Simulation summary

CaO3Ti (R-3) by DFT (PBEsol) -> mean atomic volume 11.9 Å3/atom; vs expt.: CaO3Ti (Pnma): volume = 11.17 Å³/atom (298 K, diffraction)
Al2Te5 (Cmc21), +2% biaxial strain in the (001) plane by PET-OMAD-S+D3(BJ) (machine-learned potential) -> mean atomic volume 29.5 Å3/atom
ZrTa2C3 (Immm) by r2SCAN meta-GGA -> mean atomic volume 11.7 Å3/atom
Cu2LaNi3 (P6/mmm) by DFT (PBEsol) -> mean atomic volume 14.2 Å3/atom